Simulation summary

Crystal; Symmetry; Case; Method; Remark; Electron affinity [eV]; measured
V2MgO6 (1 1 0); C2/m; 9.8 Å film; PBEsol; -; 4.97; -
SnSi2CGe2; Imm2; (100) surface, 3.6 Å film; PBEsol; -; 4.01; -
α-Ga2O3; R-3c; (0001) surface, 6.7 Å film; PBE; -; 4.17; Ga2O3 (β): electron affinity = 4 eV (bulk)
Pt2GeCO2 (0 1 0); Pc; 10.8 Å film; HSE06@PBE; -; 5.62; -
Al4GaP5 (11-20); R3m; 7.8 Å film; SCAN; -; 4.29; -
Hf3S5Te; -; 2D sheet; PBE0@PBE; -; 4.23; -
SnO2; P63mc; 2D sheet, 3 layers; r²SCAN+D3(BJ); doubtful; 5.96; SnO2 (P42/mnm): electron affinity = 4.8 eV
Mo4S6TeSe; -; 2D sheet; RPBE; doubtful; 4.30; -
MoWS3Se; Cm; 2D sheet, 1 layer; PBE; doubtful; 4.17; -
Na3As-type Rb3As (0001); P63/mmc; 21.8 Å film; r2SCAN; -; 1.67; -
3R-MoSe2; -; 2D sheet, 4 layers; LDA; doubtful; 4.47; -
cubic BAs; F-43m; (110) surface, 15.3 Å film; PBE+D3; -; 4.76; -
ZnCdTe2; I-42d; (110) surface, 8.9 Å film; PBE; -; 3.57; -
antifluorite SnMg2 (1 1 1); -; 7.8 Å film; PBEsol+D3(BJ); -; 3.11; -
Al2Sc3N5 (1 0 0); C2/m; 8.8 Å film; PBEsol; -; 3.07; -
Zn2SSe; R3m; (11-20) surface, 7.9 Å film; HSE06@PBE; -; 3.51; -
delafossite InCuO2 (11-20); R-3m; 10.1 Å film; LDA+U; -; 4.85; -
rock salt LiI (1 1 0); -; 6.3 Å film; RPBE; -; 2.22; LiI (Fm-3m): electron affinity = 1.4 eV
ScVAs2Br2; Pm; sheet, 2 layers; rev-vdW-DF2; doubtful; 4.62; -
CdTeMoO6; P-421m; sheet, 1 layer; optB88-vdW; -; 5.04; -
SnPb4Se5 (11-20); R-3m; 4.4 Å film; PBE; -; 3.30; -
cubic Na3SbS4 (0 0 1); -; 10.7 Å film; LDA; -; 4.16; -
CaZnO2; R-3m; (11-20) surface, 6.4 Å film; BLYP+D3; -; 1.79; -
zinc-blende ZnSe; F-43m; (110) surface, 9.8 Å film; HSE06; -; 3.18; electron affinity = 4.12 eV ((110) face, photoemission ionisation energy minus band gap)
GaInS2; R3m; 2D sheet, 2 layers; PBE+D3(BJ); doubtful; 4.29; -
SnGeS2Se2; P2/m; 2D sheet, 1 layer; PBE+D3(BJ); -; 5.54; -
NbLaBa2O6 (0 1 0); C2/m; 6.1 Å film; PBEsol; -; 1.60; -
BeGeAs2 (11-20); P3m1; 9.5 Å film; PBE; -; 4.61; -
GaCuSSe (0 1 0); Cc; 3.9 Å film; PBE; -; 3.68; -
Li2KPS4 (1 0 0); I-42m; 16.3 Å film; PBEsol; -; 3.27; -
SnSeS; Imma; (110) surface, 13.5 Å film; PBE; -; 5.35; -
AgCu2Cl3; I-4m2; (100) surface, 5.7 Å film; HSE06; -; 3.51; -